First-principles data

cubic C(100) on orthorhombic CoAsS(010) / r2SCAN+rVV10 / work of separation 3.03 J/m² / shortest distance across 1.78 Å
amorphous SixHf1−xO2 (x = 0.9) gate dielectric on GaN / dielectric-dependent PBE0 (remark: a learned potential made the glass) / calculated insulator gap 9.13 eV
ScZr2In in P4/mmm / r2SCAN / shear modulus 41 GPa / Young's modulus 106 GPa
rhombohedral MgPSe3(0001) covered by trigonal SnS2(0001) / r2SCAN+rVV10 with HSE06 band edges / valence offset (film less substrate) -0.651 eV / conduction offset (film less substrate) -1.37 eV
tetragonal InGaP2(100) [zincblende (110)] covered by trigonal HfS2(0001) / r2SCAN+rVV10 with HSE06 band edges / valence offset (film less substrate) -1.29 eV / conduction offset (film less substrate) -1.22 eV
cubic GaAs(100) on monoclinic La2Si2O7(001), coincidence cell 2 / r2SCAN+rVV10 / work of separation 0.760 J/m² / shortest distance across 1.92 Å / interface dipole 1.25 eV
rhombohedral LaCuO2(01-12) covered by hexagonal CdSe(10-10) / r2SCAN+rVV10 with HSE06 band edges / valence offset (film less substrate) 0.283 eV / conduction offset (film less substrate) -2.08 eV
ordered CuIn0.5Ga0.5Te2 in I-4 / r2SCAN / calculated least direct gap 0.60 eV [experiment: CuIn0.5Ga0.5Te2 (alloy, I-42d): band gap = 1.27 eV (film, optical absorption)]
β-Al0.25In0.25Ga1.5O3/β-Al0.5In0.25Ga1.25O3 on β-Al0.5In0.5GaO3(010) / a dielectric-dependent hybrid+SOC / electron barrier from the first layer into the second 0.233 eV / calculated first layer's gap 4.86 eV / calculated second layer's gap 5.03 eV
fcc Pd(111)/trigonal HfS2(0001) Schottky contact / r2SCAN+rVV10 with HSE06 band edges (remark: this method failed a lab check: a barrier's change between two metals on one substrate) / electron barrier 0.424 eV / hole barrier 1.42 eV
tetragonal Mo5Ge3(110) on α-AlAsO4(01-12) / r2SCAN+rVV10 / shortest distance across 2.23 Å / interface dipole -1.76 eV
cubic Sr3SnO(110)/monoclinic As2Se3(010) Schottky contact / r2SCAN+rVV10 with HSE06 band edges (remark: this method failed a lab check: a barrier's change between two metals on one substrate) / electron barrier 0.591 eV / hole barrier 1.37 eV